DFT results

| crystal | space group | system | functional | vacuum work function [eV] | measured |
|---|---|---|---|---|---|
| TiRu4Al3 | I4/mmm | (112) surface | RPBE | 4.22 | - |
| orthorhombic TaPt2 intermetallic | Cmcm | (100) surface | DFT (r2SCAN) | 5.40 | - |
| tetragonal strontium arsenide Sr2As | I4/mmm | (101) surface | DFT (r2SCAN) | 2.62 | - |
| tetragonal zirconium niobium germanide Zr2NbGe2 | P4/mbm | (201) surface | DFT (r2SCAN) | 4.17 | - |
| orthorhombic Sc3Co intermetallic | Cmcm | (041) surface, ISPIN = 1 | DFT (r2SCAN) | 3.11 | - |
| orthorhombic manganese iron boride MnFeB | Fmmm | (110) surface | DFT (r2SCAN) | 3.87 | - |
| orthorhombic molybdenum nitride Mo3N2 | Immm | (011) surface | r2SCAN+rVV10 | 4.87 | - |
| cubic Al | Fm-3m | (100) surface | r2SCAN+rVV10 | 4.37 | work function 4.41 eV (fcc, (100) face) |
| trigonal lanthanum aluminum silicide LaAl2Si2 | P-3m1 | (10-11) surface | DFT (r2SCAN) | 3.37 | - |
| Ge2Te3 | P-31m | (10-13) surface | r2SCAN+D4 | 4.88 | - |
| hexagonal Hf2CoAl3 intermetallic | P6_3/mmc | (21-30) surface | DFT (r2SCAN) | 4.08 | - |
| FeB-type YNi | Pnma | (001) surface, no spin | DFT (r2SCAN) | 3.01 | - |